Simulation summary

VPt2S6 (space group C2/m) by rVV10 (remark: without LO-TO splitting) -> highest Γ-point phonon frequency 327 cm^-1
rhombohedral Cd4SSeTe2 (space group R3m, rhombohedral), (0001) biaxial strain, ε = +0.5% by HSE (remark: without LO-TO splitting) -> highest Γ-point phonon frequency 267 cm^-1
In$_5$NAs$_3$Sb (space group No. 160), pressurized to 1 GPa by SevenNet-0 (machine-learned potential) (remark: without LO-TO splitting) -> highest Γ-point phonon frequency 486 cm^-1
3R-MoTe$_2$ (space group No. 160) by rVV10 (remark: without LO-TO splitting) -> highest Γ-point phonon frequency 269 cm^-1; vs measured: MoTe2 (P63/mmc): highest zone-centre phonon = 290 cm⁻¹ (micro-Raman)
Be$_2$SSe (space group No. 122) by r²SCAN (remark: without LO-TO splitting) -> highest Γ-point phonon frequency 635 cm^-1
Au2Ga2SeS3 (space group Cm) by r²SCAN (remark: without LO-TO splitting) -> highest Γ-point phonon frequency 371 cm^-1
Nb2Pt (space group I4/mcm) by r²SCAN (remark: without LO-TO splitting) -> highest Γ-point phonon frequency 265 cm^-1
1T-TaS$_2$, -1.2% equibiaxial strain in (0001) by HSE06+D3(BJ) (remark: without LO-TO splitting) -> highest Γ-point phonon frequency 410 cm^-1; vs measured: unstrained TaS2 (2H, P63/mmc): highest zone-centre phonon = 400 cm⁻¹ (Raman spectroscopy)